Calculated properties

According to PBEsol, the (010) surface of BeZn2S2Te (Imm2) (7.8 Å film) has an EA of 3.2 eV.
At the PBEsol level, a (001)-oriented film of lead selenide (PbSe) (approx. thickness 9 Å, Ba instead of the outermost Pb) shows an EA of 2.6 eV.
At the r2SCAN level, the gamma-lithium aluminate(001) surface (9.4 Å thick film) shows an EA of 2.1 eV.
At the rev-vdW-DF2 level, the BeGeAs₂(112̄0) surface (R3m) (3.8 Å thick film) shows an EA of 4.6 eV.
At the HSE06 level, the anatase-type tin dioxide(001) surface (I4₁/amd) (20.8 Å thick film) (remark: doubtful: the step to a band edge, which was taken from another method's bands, may not hold here) shows an EA of 6.2 eV. Experimentally, SnO2 (P42/mnm) has an electron affinity of 4.9 eV.
According to PBEsol, the B1 lithium chloride(110) surface (10.7 Å thick film) has an EA of 1.5 eV.
At the rev-vdW-DF2 level, a 2D sheet of ZrPtS₂Se₂ (Pm) (2-layer stack) (remark: doubtful) shows an EA of 5.6 eV.
At the LDA level, the GaAlP₂(112̄0) surface (P3m1) (5.7 Å thick film) shows an EA of 4.8 eV.
According to PBE, the (110) face of sphalerite (zinc sulfide) (13.3 Å thick film) has an EA of 3.6 eV. Experiment gives it an electron affinity of 3.8 eV ((110) face, photoemission ionisation energy minus band gap).
According to PBEsol, the (100) surface of β-Ga2O3 (C2/m) (11.9 Å film) has an EA of 4.8 eV. As measured, the (100) surface of Ga2O3 (C2/m) has an electron affinity of 4 eV (single crystal, (100) face, photoemission spectroscopy).
According to HSE06@PBE, a (0001)-oriented film of indium oxide (In₂O₃) (approx. thickness 10 Å, Y instead of the outermost In) has an EA of 1.6 eV.
At the PW91 level, the chalcopyrite cadmium germanium arsenide(110) surface (16.8 Å thick film) shows an EA of 4.3 eV.
According to HSE06, the NaCl-type barium sulfide(110) surface (15.7 Å thick film) has an EA of 1.8 eV. As measured, BaS (cubic, Fm-3m) has an electron affinity of 0.84 eV (800 K).
According to PBE, a 2D sheet of InCr₃O₄Cl₄ (remark: doubtful) has an EA of 4.8 eV.
At the HSE06 level, a 2D sheet of bismuth selenide (Bi₂Se₃) (biaxial strain ε_∥ = +1%) shows an EA of 5.2 eV.
At the r2SCAN+D3(BJ) level, a 2D sheet of InGa₃Se₄ (Cm) (2-layer stack) (remark: doubtful) shows an EA of 4.1 eV.
At the PBE level, a 2D sheet of Ge₄SeS₃ shows an EA of 3.3 eV.
According to LDA, the (010) face of titanium orthosilicate (TiSiO₄) (Cmmm) (12.5 Å thick film) has an EA of 6.9 eV.
At the PBE level, the YScInN₃(110) surface (I4mm) (7.1 Å thick film) shows an EA of 2.9 eV.
At the HSE06 level, a 2D sheet of SnSSe (C2/m) (layer count 1) shows an EA of 5.1 eV.
At the PBE level, the Zn₂NCl(010) surface (Pna2₁) (10.9 Å thick film) shows an EA of 4.1 eV.
At the r2SCAN level, the (0001) surface of α-quartz SiO2 (P3121) (7.3 Å film) shows an EA of 4.6 eV. Experiment gives SiO2 (amorphous) an electron affinity of 0.9 eV (298 K).
According to PBE, the Al₂AsP(112̄0) surface (P3m1) (7.9 Å thick film) has an EA of 3.8 eV.
At the PBE+D3(BJ) level, a sheet of WMoSe4 (Pm) (1 layer) shows an EA of 3.7 eV.